formula & space group & case & theory & remark & result & experiment \\
\hline
monoclinic Cu$_{2}$SiS$_{3}$ & - & Bi$_{\mathrm{Si}}$, 1 out of 6 & r2SCAN+SOC & doubtful: it includes the strain energy of another functional's geometry & substitution energy 2.22 eV & - \\
ZrTi5O8 & Cmmm & - & DFT (r2SCAN) & - & energy of formation -3.04 eV per atom & - \\
strontium zinc fluoride (SrZn$_{2}$F$_{6}$) & P-31m, No. 162 & neutral V$_{\mathrm{F}}$, 27-atom cell, μ$_{i}$ = μ$_{i}$(pure element) & DFT (r2SCAN) & - & defect formation energy 5.87 eV & - \\
tantalum niobium molybdenum phosphide (TaNbMoP$_{3}$) & Amm2, No. 38 & Hf$_{\mathrm{Nb}}$, 1 out of 5 & BEEF-vdW & - & density of states within about 0.4 eV of the Fermi level 0.292 states/eV per atom & - \\
intermetallic Mo$_{2}$W$_{2}$PdPt$_{7}$ & Pmm2, No. 25 & - & DFT (r2SCAN) & - & computed band gap 0.00 eV & - \\
V3W5 & P4/mmm & neutral V-on-W antisite (next to 5 V and 9 W), 32-atom cell & hybrid DFT (HSE06) & - & density of states within about 0.4 eV of the Fermi level 0.573 states/eV per atom & - \\
infinite-layer SrCuO$_{2}$ & - & Au$_{\mathrm{Cu}}$, 1 out of 8 & mBEEF & doubtful: it includes the strain energy of another functional's geometry & substitution energy 1.12 eV & - \\
intermetallic Ti$_{3}$Rh$_{2}$Pd & P4/mmm, No. 123 & (110) surface, slab thickness = 4.1 Å & DFT (r2SCAN) & - & surface energy 1.90 J/m² & - \\
TiPt$_{2}$SSe$_{5}$ & P3m1, No. 156 & Sb$_{\mathrm{S}}$, 1 out of 4 & rVV10 & - & substitution energy 0.38 eV & - \\
TaPt2 & I4/mmm & (001) surface, 16.8 Å film & OFR2 & - & computed band gap 0.00 eV & - \\
GeS$_{2}$ & P4$_{2}$/nmc, No. 137 & - & DFT (PBEsol) & - & computed widest gap near the Fermi level 1.051 eV; computed gap between filled and empty levels 1.051 eV & GeS2 (phase not stated): band gap = 3.4 eV \\
intermetallic ScNiLiAl & Imm2, No. 44 & - & r2SCAN+rVV10 & - & volume 14.4 Å³ per atom & - \\
lutetium vanadium oxide (LuVO$_{4}$) & C2/c, No. 15 & Sn$_{\mathrm{Lu}}$, 1 out of 4 & vdW-DF-cx & doubtful: it includes the strain energy of another functional's geometry & substitution energy 6.95 eV & - \\
indium gallium phosphide (In$_{3}$GaP$_{4}$) & I-42m, No. 121 & (100) surface, slab thickness = 8.7 Å & PET-OMat-S (machine-learned potential) & - & surface energy 0.85 J/m² & - \\
MoVSe$_{2}$Te$_{2}$ & P3m1, No. 156 & Sb$_{\mathrm{Mo}}$, 1 out of 4 & HSEsol & - & net spin moment of the cell 6.999 μB; largest spin moment on one atom 1.382 μB & - \\
strontium zinc fluoride (SrZnF$_{4}$) & I4$_{1}$/a, No. 88 & - & MACE-MPA-0 (machine-learned potential) & - & volume 15.3 Å³ per atom & volume = 14.42 Å³/atom (diffraction) \\